First-principles data

PBE+D3(BJ) gives the yttrium molybdenum selenide YMoSe₃ (space group P3m1, no. 156) (+0.75% [11-20] uniaxial strain) a lattice constant a of 3.944 Å, a lattice constant c of 9.511 Å, a density of 5.438 g/cm³, a mean distance to the nearest neighbour of 2.555 Å, a shortest distance from Y to its first shell of neighbours of 2.734 Å and a longest distance from Y to its first shell of neighbours of 2.899 Å.
PBE+D3(BJ) predicts that the lead magnesium iodide PbMg₂I₆ (space group R3m, no. 160) (-0.8% [0001] uniaxial strain) has a lattice constant a of 4.233 Å, a lattice constant c of 62.29 Å, a density of 5.242 g/cm³, a mean distance to the nearest neighbour of 3.026 Å, a shortest distance from I to its first shell of neighbours of 2.940 Å and a longest distance from I to its first shell of neighbours of 3.199 Å.
GGA-PBEsol predicts that Hf2ZrTiO8 (space group C222) (+3.6% biaxial strain in the (001) plane) has a lattice constant a of 5.762 Å, a lattice constant b of 10.70 Å, a lattice constant c of 5.326 Å, a density of 6.311 g/cm³, a mean distance to the nearest neighbour of 2.012 Å and a shortest distance from Zr to its first shell of neighbours of 2.091 Å.
GGA-PBEsol predicts that RbNaCO₃ (space group P3m1, no. 156) (-0.5% [0001] uniaxial strain) has a lattice constant a of 5.558 Å, a lattice constant c of 7.064 Å, a density of 2.960 g/cm³, a mean distance to the nearest neighbour of 1.753 Å, a shortest distance from Na to its first shell of neighbours of 2.409 Å and a longest distance from Na to its first shell of neighbours of 3.417 Å.
GGA-PBEsol predicts that kyawthuite (bismuth antimonate) (space group C2/c, no. 15) has a lattice constant a of 12.00 Å, a lattice constant b of 4.936 Å, a lattice constant c of 5.495 Å, a density of 8.368 g/cm³, a mean distance to the nearest neighbour of 2.020 Å and a β of the conventional cell of 105.8 °. As measured, BiSbO4 (C2/c) has b = 4.889 Å (powder XRD, on the paper's own axes).
r²SCAN gives intermetallic W₂Mo₅ (space group C2/m, no. 12) (at 7.5 GPa) a lattice constant a of 9.418 Å, a lattice constant b of 4.425 Å, a lattice constant c of 5.195 Å, a density of 13.06 g/cm³, a mean distance to the nearest neighbour of 2.709 Å and a shortest distance from W to its first shell of neighbours of 2.710 Å.
PBE+D3(BJ) gives tungsten(IV) sulfide (space group P6₃/mmc, no. 194) ((0001) biaxial strain, ε = +2.4%) a lattice constant a of 3.229 Å, a lattice constant c of 12.04 Å, a density of 7.574 g/cm³, a mean distance to the nearest neighbour of 2.424 Å, a shortest distance from S to its first shell of neighbours of 2.424 Å and a longest distance from S to its first shell of neighbours of 2.424 Å. As measured, unstrained WS2 (tungstenite, P63/mmc) has a = 3.154, c = 12.362 Å. As measured, unstrained WS2 (tungstenite, hexagonal, P63/mmc) has a density of 7.5 g/cm³ (283 K).
GGA-PBE gives Nb2VRh9 (space group P63/mmc) a lattice constant a of 5.489 Å and a lattice constant c of 13.33 Å.
GGA-PBE predicts that TiSiC₂ (space group Cm, no. 8) (at 6 GPa) has a lattice constant a of 36.47 Å, a lattice constant b of 3.176 Å, a lattice constant c of 5.549 Å, a density of 3.619 g/cm³, a mean distance to the nearest neighbour of 1.912 Å and a shortest distance from Ti to its first shell of neighbours of 1.963 Å.
GGA-PBEsol gives MnTe (space group P63/mmc) (+3.6% biaxial strain in the (0001) plane) a lattice constant a of 4.121 Å, a lattice constant c of 12.52 Å, a density of 6.585 g/cm³, a mean distance to the nearest neighbour of 2.834 Å, a shortest distance from Te to its first shell of neighbours of 2.820 Å and a longest distance from Te to its first shell of neighbours of 2.877 Å. As measured, unstrained MnTe (hexagonal, P63/mmc) has a density of 6 g/cm³ (298 K).
GGA-PBEsol predicts that double perovskite caesium silver indium bromide (at 6 GPa) has a lattice constant a of 10.41 Å, a density of 5.695 g/cm³, a mean distance to the nearest neighbour of 2.815 Å, a shortest distance from Cs to its first shell of neighbours of 3.681 Å, a longest distance from Cs to its first shell of neighbours of 3.681 Å and a change in volume of -13.19 %. Measurements on Cs2AgInBr6 (cubic double perovskite, Fm-3m) at ambient pressure find a = 11 Å (powder, XRD).
GGA-PBE gives A-type lutetium sesquioxide (space group P-3m1, no. 164) (-0.8% [0001] uniaxial strain) a lattice constant a of 3.572 Å, a lattice constant c of 5.717 Å, a density of 10.46 g/cm³, a mean distance to the nearest neighbour of 2.218 Å, a shortest distance from Lu to its first shell of neighbours of 2.145 Å and a longest distance from Lu to its first shell of neighbours of 2.510 Å. In experiments on unstrained Lu2O3 (Mn2O3 type, Ia-3), the density is 9.423 g/cm³ (293 K, X-ray).